Computed values

crystal  symmetry  theory  remark  formation energy [eV per atom]  lab value
Zr2Ti2PbSb  #107  PET-OMAD-S (machine-learned potential)  -  -0.47  -
AuGeSb  P3m1  DFT-r2SCAN  -  0.11  -
ordered Mg0.125Zn0.875S0.875Se0.125  #156  rMS-RPBEl  doubtful: it includes the strain energy of another functional's geometry  -0.75  -
Zn6SSe2Te3  #6  MACE-MPA-0 (machine-learned potential)  -  -0.60  -
CaNiSi2  R-3m  r2SCAN+rVV10  -  -0.61  -
Ba2GeTe4  #11  rSCAN  doubtful: it includes the strain energy of another functional's geometry  -1.22  -
MgPb3S3Se  #160  PET-MAD-S 1.6 (machine-learned potential)  -  -0.90  -
FeCo4Zn3  #123  MACE-MPA-0 (machine-learned potential)  -  -0.01  -
In4LiI5  #166  PET-OMat-S (machine-learned potential)  -  -0.71  -
GeS2  P42/nmc  r2SCAN+D3(BJ)  -  -0.44  GeS2 (P21/c): formation enthalpy -125 kJ/mol (at 298 K, by fluorine bomb calorimetry)
SrZnPdGe2  #119  BLYP  -  -0.52  -
TlGaPBi  #9  DFT-r2SCAN  -  -0.01  -